Calculated properties

DFT-r2SCAN predicts that NiZrS2 (Pnma, orthorhombic) has an average volume of nickel atoms by Bader partitioning of 11.9 Å3, an average volume of zirconium atoms by Bader partitioning of 12.7 Å3 and an average volume of sulfur atoms by Bader partitioning of 22.1 Å3.

r2SCAN+U+rVV10 predicts that RbMnBr3 (P63/mmc) has a mean Bader charge on rubidium atoms of 0.88 e, a mean Bader charge on manganese atoms of 1.33 e and a mean Bader charge on bromine atoms of -0.74 e.

DFT-r2SCAN gives Co3Ga2Al (P4/mmm) a lightness in the CIE L*a*b* color space of 74, a CIELAB red-green coordinate a* of 1, a CIELAB b* (+ yellow, − blue) of 5 and a chroma (C*ab) of 5.

DFT-r2SCAN gives Cu3Ag (C2/m, monoclinic) a reflectance (λ = 450 nm) of 58 %, a reflectance (λ = 550 nm) of 67 %, a reflectance (λ = 633 nm) of 76 % and a reflectance (λ = 650 nm) of 79 %.

r2SCAN+rVV10 predicts that the Mössbauer hyperfine parameters of 119Sn in GaSnBr5 (Cc, monoclinic) has a Sn Mössbauer shift δ (w.r.t. CaSnO3 or SnO2) of 3.81 mm/s, a quadrupole splitting ΔEQ of Sn of 2.28 mm/s, an EFG tensor eigenvalue Vzz for Sn of -27.5 ×10²¹ V/m² and an asymmetry parameter of the electric field gradient at Sn of 0.11.

DFT-r2SCAN gives NiPdAl (P4/nmm, tetragonal) a ρλ product along the least favorable axis of 11.9 ×10⁻¹⁶ Ω m².

DFT-r2SCAN gives ScPd6Sn2 (C2/m, monoclinic) a DOS at EF of 0.34 per eV per atom.

r2SCAN+rVV10 gives Cs2ThCl6 (P-3m1, trigonal) an E_above_hull of 14 meV/atom, a cohesive energy of 4.31 eV/atom, a D_calc of 4.01 g/cm^3 and a SOC-corrected formation energy of -2.559 eV/atom. Measurements on Cs2ThCl6 (P-3m1) find a formation enthalpy of -2128 kJ/mol, or -2.451 eV/atom (298 K, solution calorimetry in hydrochloric acid).

r2SCAN+rVV10 predicts that Cs3Na2I5 (Immm) has an electron effective mass mn* (density of states) of 0.33 m0, a NC (300 K) of 4.8e+18 per cm³, a spacing of the two lowest CBs of 0.33 eV, a valence-band hole effective mass of 2.8 m0, a density of states effective mass of holes of 4.5 m0 and an effective density of states in the valence band at 300 K of 2.4e+20 per cm³.

DFT-r2SCAN gives Li4PtHfO6 (C2, monoclinic) a splitting of the top two valence bands of 0.22 eV.

r2SCAN+U+rVV10 shifted to the HSE06 gap predicts that Cs2NaCrCl6 (P-3m1) has a refractive index at 589 nm (E ⊥ c) of 1.77 and a RI at 589 nm (along c) of 1.76.

DFT-r2SCAN predicts that Sr2MgPt4Zn3 (P-4m2) has a plasma frequency of 4.03 eV, an RMS Fermi velocity of 5.95 ×10⁵ m/s, a figure of merit ρ0λ of 20.9 ×10⁻¹⁶ Ω m², a minimum plasma frequency of 3.51 eV, a maximum plasma energy ħω_p of 4.27 eV and an electrical resistivity times electron mean free path (ρ·λ) for transport along the best axis of 18.8 ×10⁻¹⁶ Ω m².

r2SCAN+U gives KTiVF6 (C2/c, monoclinic) a Ti quadrupolar coupling magnitude of 48.6 MHz, a highest-frequency Ti NQR line of 10.3 MHz, an EFG tensor eigenvalue Vzz for V of 1.30 ×10²¹ V/m², an asymmetry parameter of the electric field gradient at V of 0.22, a V quadrupolar coupling magnitude of 1.63 MHz and a highest-frequency V NQR line of 0.348 MHz.

DFT-r2SCAN gives Ba2Pd4SbAs3 (P-4m2) an imaginary part of the dielectric constant due to interband transitions at 0.5 eV of 72, an imaginary part of the dielectric constant due to interband transitions at 0.75 eV of 33, an imaginary part of the dielectric constant due to interband transitions at 1 eV of 30, an imaginary part of the dielectric constant due to interband transitions at 1.25 eV of 19, an imaginary part of the dielectric constant due to interband transitions at 1.5 eV of 11 and an imaginary part of the dielectric constant due to interband transitions at 2 eV of 6.8.

DFT-r2SCAN gives Y4Ag3Au (P4/mmm, tetragonal) an unscreened intraband plasma energy of 4.92 eV, an unscreened plasma energy (minimum over polarisation directions) of 4.70 eV, a first (lowest) plasmon energy of 11.52 eV, a plasmonic quality factor −ε1/ε2 at 633 nm of 0.66, a solar-weighted absorptance of an optically thick sample of 38 % and a visible transmittance T_vis at a film thickness of 10 nm of 55 %.

r2SCAN+rVV10 predicts that C16H10AgClN4O6 (P-1, triclinic) has a shear elastic modulus of 6.3 GPa, a modulus of elasticity in tension of 17.1 GPa, a negative ratio of transverse to axial strain of 0.36, a D_calc of 2.00 g/cm^3, a K of 16.2 GPa and an AU of 7.5.